Computed values

Compound, Symmetry, System, experiment, Method, Remark, Result
TlInCl6, C2, biaxially strained by -2.4% in the (001) plane, -, HSE06+BSE, -, binding energy of the lowest Q = 0 exciton 1.314 eV; lowest optically allowed excitonic transition energy 2.789 eV; n(589 nm) with excitonic effects 2.064
AlAs, -, "biaxially strained by -3% in the (001) plane, cell otherwise fixed", unstrained AlAs (F-43m): band gap 2.15 eV (300 K), AM05, -, calculated band gap E_g 1.18 eV
BaAlBO3F2, P6_3/m, pressure: 8 GPa, -, LMBJ, doubtful, directionally averaged hole effective mass (harmonic mean) 4.648 m0
3R-ScCuO2, -, -, volume 12.75 Å³/atom (diffraction), DFT (r2SCAN), -, cell volume per atom 12.8 Å³ per atom
Mn6NiBi2, P-62m, "biaxially strained by -3% in the (10-10) plane, cell otherwise fixed", -, hybrid DFT (HSE06), doubtful, DOS spin polarization near E_F 14.67 %
In4PSb3, I-42m, using the In4AsSb3 cell parameters, -, DFT (PBEsol), -, C44 28.96 GPa; polycrystalline Poisson's ratio ν (Hill average) 0.272; longitudinal wave velocity of the polycrystalline aggregate 3.644 km s⁻¹; polycrystalline shear wave velocity 2.038 km s⁻¹; Debye temperature from elastic wave velocities 210.7 K
Cd3Zn2Se3Te2, Cm, "-2.25% uniaxial strain along [100], other dimensions held", -, GLLB-SC, -, calculated lowest direct band-gap energy E_dir 1.168 eV
TbPtBi, F-43m, -, -, PET-OMat-S (machine-learned potential), -, cell volume per atom 25.8 Å³ per atom